crystal; space group; theory; result; experiment
cubic double perovskite TaScBa₂O₆; -; HSE06; calculated least direct gap 4.68 eV; band gap 4.66 eV (powder, diffuse reflectance)
Ag₃NbSbO₁₄P₃; Cc; HSE06; "calculated least direct gap 2.80 eV; calculated band gap with spin-orbit coupling 2.74 eV"; -
W₃Nb₅Li₅O₂₄; R3; HSE06; "calculated least direct gap 4.57 eV; calculated band gap with spin-orbit coupling 4.42 eV"; -
CaCN₂; R3̄m; r2SCAN; calculated least direct gap 4.84 eV; -
BaHI; P4/nmm; HSE06+D3; "calculated least direct gap 3.43 eV; density 5.39 g/cm³; energy above competing phases -52 meV/atom"; density 4.8 g/cm³ (PbClF type, 298 K)
Nb₃O₇F; Cmmm; r2SCAN; calculated least direct gap 1.86 eV; -
chalcopyrite BeSiAs₂; I4̄2d; HSE06; "calculated least direct gap 1.65 eV; density 4.11 g/cm³; energy above competing phases -111 meV/atom"; -
NaBO2; P21/c; HSE06; calculated least direct gap 6.05 eV; -
FeThAsN; P4/nmm; HSE06; calculated least direct gap 1.02 eV; -
ReRbO₄; P2₁/c; r2SCAN; calculated least direct gap 5.00 eV; -
GaMnLa₂O₆; C2/m; r2SCAN; calculated least direct gap 1.21 eV; -
3R-GaSe; -; HSE06; calculated least direct gap 1.86 eV; band gap 2.1 eV (Photoluminescence)